[r2SCAN] CaAlBO4 in I-4, #82: average volume per atom = 11.0 Å3/atom; vs measured: CaAlBO4 (Ccc2): volume 12.89 Å³/atom (diffraction)
[r2SCAN] Hf5ZnSb3 in P6_3/mcm, #193: average volume per atom = 20.2 Å3/atom
[r2SCANh] YHfO3F in P2_1/c, #14: average volume per atom = 12.7 Å3/atom
[r2SCAN+rVV10] CoCr2Se4 in C2/m, #12: average volume per atom = 18.6 Å3/atom
[r2SCAN] Hf3CoB3 in Cmcm: average volume per atom = 12.3 Å3/atom
[r2SCAN+U] Ca2AlVO6 in R-3, #148: average volume per atom = 10.3 Å3/atom
[r2SCAN] RbGa3 in I-4m2: average volume per atom = 24.7 Å3/atom
[r2SCAN] LiTbMg5 in I-4m2, #119: average volume per atom = 23.5 Å3/atom
[r2SCAN] MnNiRuSb in F-43m, #216: average volume per atom = 14.6 Å3/atom
[r2SCAN+rVV10] ZnBeTe2 in P-4m2, #115: average volume per atom = 25.2 Å3/atom
[r2SCAN] Mg2Ge3O6(OH)4 in P1, #1: average volume per atom = 8.2 Å3/atom
[r2SCAN+rVV10] spinel HgCr2Se4: average volume per atom = 22.3 Å3/atom
[r2SCAN] HgNb2O6 in Pbcn, #60: average volume per atom = 12.8 Å3/atom
[r2SCAN+U] cubic Ba2CaWO6: average volume per atom = 14.9 Å3/atom; vs measured: Ba2CaWO6 (I4/m): volume 14.76 Å³/atom (diffraction)
[r2SCAN+U] CoVO(AsO4) in C2/c, #15: average volume per atom = 11.8 Å3/atom
[r2SCAN+U] MnCr2O7 in R-3: average volume per atom = 16.6 Å3/atom
[r2SCAN] BaCu4Al4 in I4/m, no spin: average volume per atom = 18.2 Å3/atom
[r2SCAN] RbNp2O6 in P2_1/m, #11: average volume per atom = 17.4 Å3/atom
[r2SCAN+U] double perovskite Ca2FeSbO6: average volume per atom = 11.7 Å3/atom
[PBE] SrBeSiO4 in P6_3, #173: average volume per atom = 12.4 Å3/atom
[r2SCAN] AsN3S20Cl4 in P1, #1: average volume per atom = 30.1 Å3/atom
[r2SCAN] CsBa2InPa2O9 in P-3m1: average volume per atom = 16.6 Å3/atom
[r2SCAN+rVV10] Mg5CdAs2P2 in P3m1, #156: average volume per atom = 20.4 Å3/atom
[r2SCAN] Sm3Y2CuBi3 in P6_3/mcm, #193: average volume per atom = 27.8 Å3/atom